First-principles data

Ge2Sb2Se5 (Cm), +1.6% biaxial strain in the (010) plane by HSEsol -> calculated E_g 0.3 eV
GaSe, nanosheet, -1.2% biaxial strain in its plane by AM05 -> E_vac − E_VBM 5.8 eV
CaHf4O8 (R-3m, rhombohedral) by CHGNet 0.3.0 (machine-learned potential) (remark: doubtful: it relaxed to a cell whose proportions differ from the given one's by over 8%) -> K_0 51 GPa
ReAg (Pm-3m) by RPBE -> calculated E_g 0.0 eV
CaZrO3 (I4/mcm, tetragonal) by MACE-MPA-0+D3(BJ) (machine-learned potential) -> ΔE (vs. Pm-3m phase) -130.8 meV per atom
K2Te (Fm-3m, cubic), at 1 GPa by r2SCAN -> a 8.022 Å, mass per unit volume 2.648 g/cc, avg. NN distance r_NN 3.473 Å, min. K–1NN distance 3.473 Å, longest K bond length in the first coordination shell 3.473 Å, relative change in volume ΔV/V_0 -5.922 % [experimental value: K2Te (Fm-3m) at ambient pressure: density 2.5 g/cm³; K2Te (antifluorite, Fm-3m) at ambient pressure: a = 8.168 Å]
ceria (CeO2) (Fm-3m) by revPBE -> volume 14 Å3/atom [experimental value: volume 13.20 Å³/atom (diffraction)]
Ru2CoPtSi8 (R-3m, rhombohedral) by PBE -> electronic DOS in a window of about ±0.4 eV centered on the Fermi energy 0.416 states/eV per atom
Cr2MnSb3 (P-3m1, trigonal) by LDA (remark: doubtful) -> net magnetization 0.3 μ_B/atom
Ga4Al3PAs6 (R3m, rhombohedral), at 1.5 GPa by PBEsol -> a 3.962 Å, cell length c 67.90 Å, mass per unit volume 4.536 g/cc, avg. NN distance r_NN 2.417 Å, min. P–1NN distance 2.355 Å, longest P bond length in the first coordination shell 2.399 Å
DyMn3Rh3As4 (Amm2, orthorhombic) by PBE -> ΔE_f -0.5 eV per atom
MgAl2SiO6 (P-3m1, trigonal) by optB88-vdW -> electron effective mass m* 0.48 mₑ
SbAl2NP2 (I-4m2, tetragonal) by PBE -> volume 19 Å3/atom
CsS2O6 (R-3m, rhombohedral) by MACE-MPA-0 (machine-learned potential) -> volume 12 Å3/atom
h-BN, +1% biaxial strain in the (0001) plane by r2SCAN+rVV10 -> out-of-plane strain normal to (0001) 0.194 %
Na2MnN2 (P-3m1, trigonal) by HSE06 -> calculated E_g 0.0 eV
LiRu2CuO6 (R32) by MACE-MPA-0 (machine-learned potential) -> frequency of the lowest Γ-point optical mode (negative values denote imaginary frequencies) -189.6 1/cm
TiWTe8 (P422, tetragonal) by PET-OMat-S (machine-learned potential) -> ΔE_f -0.2 eV per atom
stishovite (SiO2) (P42/mnm) by r2SCAN -> calculated E_g 6.5 eV [experimental value: optical gap 8.75 eV (single crystal, 290 K, optical absorption threshold)]
MnGa2Se4 (I-42m, tetragonal) by HSE06 -> largest atomic spin magnetic moment 4.444 μ_B [experimental value: MnGa2Se4 (I-4): ordered moment 4.8 μB (for Mn, neutron powder diffraction at 4.2 and 3 K)]
CuPt-ordered In2AsSb by PET-MAD-S 1.6 (machine-learned potential) -> elastic constant C44 19.34 GPa, Poisson's ratio ν_H in the Hill approximation 0.307, Vickers hardness (empirical model) 3.239 GPa, polycrystalline P-wave velocity 3.708 km s⁻¹, aggregate shear-wave velocity V_S 1.956 km s⁻¹, θ_D^el 206.0 K
InGa3O6 (Cm, monoclinic), +1.6% uniaxial strain along [001] by HSE06@PBE -> calculated E_g 3.2 eV [experimental value: (In0.25Ga0.75)2O3 (alloy): band gap 4.55 eV (film)]
RuCoIr2Si8 (P2/m, monoclinic), at 2.5 GPa by PBE -> a 6.965 Å, cell parameter along the b axis 3.855 Å, cell length c 6.996 Å, mass per unit volume 7.284 g/cc, avg. NN distance r_NN 2.358 Å
GdNi8As2P3 (Pmmn, orthorhombic) by PBE+U -> largest atomic spin magnetic moment 6.920 μ_B
CuFeCl4 (Cmmm, orthorhombic) by HSE06 -> net magnetization 0.8 μ_B/atom
tetragonal SnF2 by PBEsol -> a 5.049 Å, cell length c 8.183 Å, mass per unit volume 4.990 g/cc, avg. NN distance r_NN 2.127 Å, min. F–1NN distance 2.127 Å, longest F bond length in the first coordination shell 2.324 Å [experimental value: SnF2 (C2/c): density 4.85 g/cm³ (293 K)]
HfN (P6_3/mmc, hexagonal), +3.6% uniaxial strain along [0001] by PBE (remark: without LO-TO splitting) -> highest optical phonon frequency at Γ 582 1/cm
HgSiO3 (C2/m, monoclinic) by vdW-DF (remark: doubtful) -> directional harmonic mean hole mass ⟨1/m_h*⟩⁻¹ 2.162 mₑ
NiSb2 (Pnnm, orthorhombic) by r2SCAN (remark: without LO-TO splitting) -> highest optical phonon frequency at Γ 240 1/cm
KAlTe2 (I4/mcm), -2% biaxial strain in the (001) plane by MACE-MPA-0 (machine-learned potential) -> volume 33 Å3/atom
V6GeSi (Pm-3, cubic), -1% uniaxial strain along [001] by PET-OMat-S (machine-learned potential) -> volume 13 Å3/atom
GeSi5C6 (P3m1, trigonal), on the lattice of SnSi5C6 by PBE -> electron effective mass m* 0.31 mₑ